Simulation summary

formula, symmetry, system, experimental value, method, remark, volume [Å³ per atom]
ZrMoS₄, P6̄m2, -1.6% biaxial strain in the (0001) plane, -, PBE+D3(BJ), -, 18.8
A15 V₃Ge, Pm3̄n, +1.5% uniaxial strain along [001], unstrained V3Ge (Pm-3n): volume = 13.55 Å³/atom (diffraction), PET-OMat-S (machine-learned potential), -, 13.6
HfZr₂Se₆, P3̄m1, -, -, MACE-MPA-0 (machine-learned potential), doubtful: it relaxed to a cell whose proportions differ from the given one's by over 8%, 23.6
ordered Sn₀.₃Ge₀.₄Si₀.₃, Cm, -1.6% biaxial strain in the (100) plane, -, GFN1-xTB (tight binding), -, 25.4
ordered In₀.₇₅Al₀.₂₅N, R3m, -, -, GGA-PBEsol, -, 14.2
Pb₂GaTaN₄, P4mm, at 6 GPa, -, CHGNet 0.3.0 (machine-learned potential), -, 14.7
Al2Cu, I4/mmm, -, Al2Cu (I4/mcm): volume = 14.96 Å³/atom (diffraction), GGA-PBEsol, -, 14.3
ThCu2Sn2, P4/nmm, -1% biaxial strain in the (001) plane, -, PET-OMat-S (machine-learned potential), -, 20.9